First-principles data

r2SCAN gives MgN$_3$Zr$_2$ (space group Immm) (spin-orbit: if heavy) a lowest principal value of ρ$_e$-ph at 300 K from r2SCAN with any correction for spin-orbit interaction of 19.11 μΩ·cm, a ratio of worst-direction to best-direction resistivity in r2SCAN, after any SOC correction of 1.53, a phonon-limited resistivity at 77 K from the Ziman formula (r2SCAN, including any spin-orbit correction) of 1.45 μΩ·cm, a phonon-limited (1/ρ)(dρ/dT) at T = 300 K of 0.460 % per K, a Drude relaxation time at 300 K (r2SCAN, with any spin-orbit correction) of 8.8 fs and an unscreened plasma frequency (r2SCAN, spin-orbit corrected where applicable) of 5.06 eV.
r2SCAN predicts that the (110) orthorhombic Bi$_2$MoO$_6$ surface has an IP of 6.3 eV.
DD-r2SCANH with spin-orbit coupling predicts that Nb$_2$O$_{15}$Sr$_4$Ti$_3$ (space group R-3m) has a DD-r2SCANH minimum direct gap minus fundamental gap of 0.07 eV.
HSE06 predicts that wurtzite gallium arsenide (space group P6$_3$mc) (carriers: electrons, level: amset-hse06, length: 16, thickness: 5, oxide: 1, gates: 2, supply: 0.7, off: -8, states mass: 0.28) has an electron drift mobility along the source–drain axis of 2920 cm² V⁻¹ s⁻¹ and a POP scattering rate for electrons in the channel of 5.5 per ps.
r2SCAN+rVV10 gives AcTe3 (space group Cmcm) a transport spin polarization (negative if minority spins dominate) of 0.00 %, an RMS Fermi velocity v$_F$,rms of 14.90 10⁵ m/s, a lowest plasma frequency ω$_p$ along any direction of 0.46 eV, a product of bulk resistivity and electron mean free path of 22.3 10⁻¹⁶ Ω m², a ρλ along the best axis of 14.9 10⁻¹⁶ Ω m² and an a-axis plasma energy ħω_p of 7.03 eV.
r2SCAN+rVV10 predicts that Bi$_2$La (space group P2$_1$/c) has a shear elastic modulus of 28 GPa and a tensile modulus of 70 GPa.
r2SCAN gives AuSi3C4As (space group P3m1) (temperature: 300) a r2SCAN Boltzmann-transport lattice thermal conductivity κ$_l$ along the best-conducting direction at 300 K of 149.49 W/(m·K), a direction-averaged phonon thermal conductivity of the isotopically pure crystal at 300 K from the Boltzmann transport equation with r2SCAN of 122.54 W/(m·K), a proportion of heat-carrying phonon scattering due to four-phonon interactions in an r2SCAN BTE calculation at 300 K of 9.6 %, a Λ$_{50}$ at 300 K (phonon BTE, r2SCAN) of 169.5 nm, a phononic thermal conductivity κ$_{ph}$ parallel to the crystallographic a axis at 300 K from the BTE at the r2SCAN level of 149.49 W/(m·K) and a b-axis κ$_l$ at T = 300 K obtained by solving the BTE with the r²SCAN functional of 149.49 W/(m·K).
r2SCAN gives AsCd$_2$I (space group I-42d) a ΔH$_f$ of -0.4 eV per atom.
r2SCAN+rVV10 gives CuO$_4$Pt$_3$ (space group Pmna) (temperature: 300) (remark: without scattering by spins) a r2SCAN Boltzmann-transport lattice thermal conductivity κ$_l$ along the best-conducting direction at 300 K of 61.94 W/(m·K), a direction-averaged phonon thermal conductivity of the isotopically pure crystal at 300 K from the Boltzmann transport equation with r2SCAN of 52.65 W/(m·K), a phononic thermal conductivity κ$_{ph}$ parallel to the crystallographic a axis at 300 K from the BTE at the r2SCAN level of 61.94 W/(m·K), a b-axis κ$_l$ at T = 300 K obtained by solving the BTE with the r²SCAN functional of 38.08 W/(m·K) and a lattice contribution to the c-axis thermal conductivity at 300 K from Boltzmann transport theory at the r2SCAN level of 54.09 W/(m·K).
r2SCAN predicts that HOSc (space group F-43m) has a density of 3.51 g/cm³, an energy relative to the most stable decomposition products of 25 meV per atom and a cohesive energy of 5.45 eV per atom.
r2SCAN gives N$_{16}$Sc$_{15}$Zn (space group Im-3m) a net magnetization of 0.0 μ_B/atom.
r2SCAN gives the (011) titanium dioxide surface (space group Pbcn) a surface formation energy of 1.1 J m⁻². Measurements on TiO2 (rutile, P42/mnm) find a mean surface energy of 2.2 J/m² (surface enthalpy).
r2SCAN+rVV10 predicts that the (01-15) Ag$_5$Br$_2$Cl$_4$ surface (space group R-3m) (remark: perhaps lowered by a distortion) has a surface formation energy of 0.3 J m⁻².
r2SCAN gives CaIn$_4$Se$_7$ (space group C2) a ΔH$_f$ of -0.9 eV per atom.
r2SCAN gives the (0001) surface of KAuBiBr (space group P-3m1) a r2SCAN E$_{ad}$(H$_2$O) of -0.37 eV.
r2SCAN+rVV10 predicts that Mo$_3$Te$_3$Tl (space group P6$_3$/m) has an average volume per atom of 26 Å³ per atom. When it is measured, the volume is 25.20 Å³/atom (diffraction).
G0W0@r2SCAN (with r2SCAN's spin-orbit coupling added) gives B$_4$BaBe$_4$O$_{21}$Si$_4$Sr$_2$ (space group Pmn2$_1$) a computed smallest direct gap from G0W0 with spin-orbit coupling of 9.77 eV and a computed offset of the smallest direct gap above the band gap in G0W0 with SOC of 0.30 eV.
r2SCAN+rVV10 predicts that As$_2$MoTe$_2$ (space group P6$_3$/mmc) has a net magnetization of 0.0 μ_B/atom.
r2SCAN+rVV10 predicts that NaSbSe2 (space group C2/c) has a ΔH$_f$ of -0.8 eV per atom.
r2SCAN predicts that HfO$_6$Pt$_2$ (space group P-31m) has an average volume per atom of 11 Å³ per atom.
r2SCAN gives the (13-1) Ba$_2$HP$_3$Sr$_3$ surface (space group C2/m) a surface formation energy of 0.6 J m⁻².
HSE06 gives LiCu2TaTe4 (space group P-42m) a computed minimum direct band gap of 2.12 eV, a computed E$_g$^SOC of 1.73 eV, a density of 5.72 g/cm³ and an energy relative to the most stable decomposition products of 18 meV per atom.
r2SCAN gives GaNi$_6$Sc$_2$ (space group C2/m) a density of 7.14 g/cm³, an energy relative to the most stable decomposition products of 50 meV per atom, a cohesive energy of 4.72 eV per atom and a density of states at the Fermi level of 0.62 per eV per atom.
r2SCAN+U predicts that sodium cuprate(III) (space group P2$_1$/c) has a computed minimum direct band gap of 1.45 eV.